Compound & Symmetry & System & Method & Remark & Result & measured \\
\hline
alpha-Mn₂O₃ & Ia3̄ & neutral H interstitial (Hᵢ), supercell of 40 atoms & rMGGAC & - & net spin moment of the cell 63 μB; largest spin moment on one atom 3.918 μB & - \\
Ba₃Ti₄O₉ & R3̄m & neutral Ti vacancy defect (VTi) (site 2 of 2), supercell of 32 atoms & GGA-PBEsol & - & density of states within about 0.4 eV of the Fermi level 0.349 states/eV per atom; spin polarisation near the Fermi level 22.25 %; net spin moment of the cell 3.176 μB; largest spin moment on one atom 0.452 μB & - \\
ordered Hf₁.₅Zr₀.₅Rh & P4/mmm & (110) surface, slab thickness = 9.2 Å & r²SCAN+D3(BJ)+SOC & - & work function 3.87 eV & - \\
HfTiNi & Pnma & - & r²SCAN+rVV10 & - & formation energy -0.34 eV/atom & - \\
Ag₂O₃ & Fdd2 & - & LDA & - & calculated band gap 0.34 eV & - \\
Ta₄FeCu & P4/mcc & Cr-on-Fe substitution (CrFe), 1 in every 4 substituted & r²SCAN & - & lattice constant a 6.238 Å; lattice constant c 4.922 Å; mean distance from the doped site to its 10 nearest neighbours 2.595 Å; change in volume per atom 0.911 % & - \\
ZrTaNbN & P4mm & - & r²SCAN & - & lattice constant a 3.319 Å; lattice constant c 11.19 Å; density 10.21 g/cm³; mean distance to the nearest neighbour 2.313 Å; mean distance from Ta to its nearest neighbour 2.466 Å & - \\
Bi₂O₂Te & I4/mmm & Nb-on-Bi substitution (NbBi), 1 in every 10 substituted & LDA & - & density of states within about 0.4 eV of the Fermi level 0.257 states/eV per atom & - \\
Na₁₉Li₁₂Mg & Fm3̄m & - & GGA-PBEsol & - & density of states within about 0.4 eV of the Fermi level 0.501 states/eV per atom & - \\
MgCN₂ & - & slab cut parallel to the (112̄0) plane, t ≈ 8 Å, outermost Mg atoms replaced with Ba & HSE & - & calculated band gap 2.46 eV & - \\
TiGeO4 & C2/m & (110) surface, 10.5 Å film & PBEsol+U & - & electron affinity 4.44 eV & - \\
Nb2Rh & I4/mcm & (101) surface, 8.0 Å film & HISS & doubtful: it includes the strain energy of another functional's geometry & surface energy 2.70 J/m2 & - \\
Cs₂MnBr₆ & Fm3̄m & (111) surface, slab thickness = 12.2 Å & HSE & - & mean distance to the nearest neighbour 2.763 Å; distance between the film's outermost nuclei 9.172 Å; shortest distance between two atoms 2.461 Å & - \\
ScGa3Al2N6 & R3 & neutral Ga interstitial, 48-atom cell & r²SCAN & - & calculated widest gap near the Fermi level 1.275 eV; calculated gap between filled and empty levels 0.000 eV & - \\
Ti2Pd3In & P-3m1 & Ni substituting for Pd (next to 1 In, 6 Pd and 7 Ti), 1 in 18 & GGA-PBEsol & - & density of states within about 0.4 eV of the Fermi level 0.931 states/eV per atom & - \\
Pd3Te2 & Cmcm & (100) surface, 7.8 Å film & r²SCAN & - & surface energy 0.58 J/m2 & - \\
Cu₂In & Cmcm & - & r²SCAN & - & lattice constant a 8.839 Å; lattice constant b 4.740 Å; lattice constant c 4.293 Å & - \\
K₆H₄ClF & C2/m & - & GGA-PBEsol & - & bulk modulus 16 GPa & - \\
MgZr2Au3 & - & (101) film, about 12 Å thick ({301} on the underlying tetragonal axes), with Cu for the outermost Au & r²SCAN & - & density of states within about 0.2 eV of the Fermi level 0.763 states/eV per atom & - \\
HgGaAlS₃Se & P1 & - & LAK & doubtful & hole mass (harmonic mean over directions) 0.525 m_e & - \\
ε-GaSe & - & - & HISS & - & calculated widest gap near the Fermi level 2.225 eV; calculated gap between filled and empty levels 2.225 eV & band gap = 2.1 eV (layered bulk, photoluminescence) \\
YPt2Si & Pnma & (100) surface, 7.3 Å film & HSE & - & density of states within about 0.2 eV of the Fermi level 0.550 states/eV per atom & - \\
ordered Ga₂.₅Al₀.₅N₂As & Cm & P-on-N substitution (PN) (site 2 of 4), 1 in every 12 substituted & LDA & doubtful: it includes the strain energy of another functional's geometry & substitution energy 0.06 eV & - \\
Hf₂₀MoGe₁₁ & Amm2 & - & r²SCAN+SOC & - & density of states within about 0.4 eV of the Fermi level 0.547 states/eV per atom & - \\